Formula; Space group; System; Functional; Remark; Result; measured
cubic FeCo7; Fm-3m, #225; neutral vacant Fe site, supercell size: 32 atoms; r2SCAN; -; "N(E) within ~0.4 eV of EF 0.728 states/eV per atom; spin polarization ratio near the Fermi energy -66.49 %; net μ_spin per cell 59.57 μB; maximum spin magnetic moment on a single atom 2.957 μB"; -
monoclinic Pb4SnSe2Te3; Cm, #8; (010) slab, slab thickness = 8.9 Å; PBEsol; -; specific surface energy 0.3 J m⁻²; -
monoclinic Sr3CaRu2O9; P21/c, #14; substitutional Ba impurity at the Sr site (site 3 of 3), sublattice concentration 1/12; PBEsol; "not the ground state; doubtful"; energy of substitution -0.5 eV; -
monoclinic MnCoO4; C2/m, #12; 2D sheet, 3 ML; HSE06+D3(BJ); doubtful: this k-mesh is coarse for a metal; electron affinity (EA) 6.8 eV; -
rhombohedral Li2MgZnN2; R3m, #160; neutral Zn on the N site (next to 4 Li, 3 Mg and 1 Zn), supercell size: 24 atoms; vdW-DF-cx; doubtful; calculated maximum gap around the Fermi energy 0.769 eV; -
trigonal BaSr2MgSi2O8; P-3m1, #164; -; DSH; -; "calculated maximum gap around the Fermi energy 8.506 eV; calculated ε(lowest unoccupied) − ε(highest occupied) 8.506 eV"; -
rhombohedral Ag7Cu2; R-3, #148; substitutional Ni impurity at the Cu site, sublattice concentration 1/8; r2SCAN+SOC; -; N(E) within ~0.4 eV of EF 0.278 states/eV per atom; -
monoclinic ordered WS1.5Te0.5; P2/m, #10; -; r2SCAN+D3(BJ); -; "calculated maximum gap around the Fermi energy 0.757 eV; calculated ε(lowest unoccupied) − ε(highest occupied) 0.757 eV"; -
orthorhombic GdRu2B2; Fddd, #70; -; r2SCAN; -; "N(E) within ~0.2 eV of EF 0.352 states/eV per atom; spin polarization ratio near the Fermi energy 6.99 %; maximum spin magnetic moment on a single atom 6.809 μB"; -
Zr5Ti3Au2Ag2; Imm2; -; PBEsol; -; E_f -0.2 eV atom⁻¹; -
Ti2CrZn; P4/mmm; (110) surface, 8.7 Å film; vdW-DF2; doubtful: it includes the strain energy of another functional's geometry; specific surface energy 1.9 J m⁻²; -
CuAlTe2; I-42d; P substituting for Cu, 1 in 8; HSE06; doubtful; "calculated maximum gap around the Fermi energy 0.525 eV; calculated ε(lowest unoccupied) − ε(highest occupied) 0.525 eV"; undoped CuAlTe2 (I-42d): band gap = 2.18 eV (single crystal, 80 K, absorption edge from transmission and reflection)
hexagonal Sc3CuZn3Si2; P-62m, #189; (10-10) slab, slab thickness = 22.1 Å; r2SCAN; -; "nearest-neighbor distance averaged over all atoms 2.575 Å; film thickness (nucleus to nucleus) 21.18 Å; minimum interatomic distance 2.491 Å"; -
rhombohedral Ti3Cr3Si2; R32, #155; -; MACE-MPA-0 (machine-learned potential); -; V/N 13 A^3/atom; -
rhombohedral MgSnGe2O6; R3, #146; -; rVV10; -; compression modulus 64 GPa; -
Cu2CdGeTe4; I-42m; Hg substituting for Cu, 1 in 8; r2SCAN+SOC; doubtful: it includes the strain energy of another functional's geometry; energy of substitution 0.5 eV; -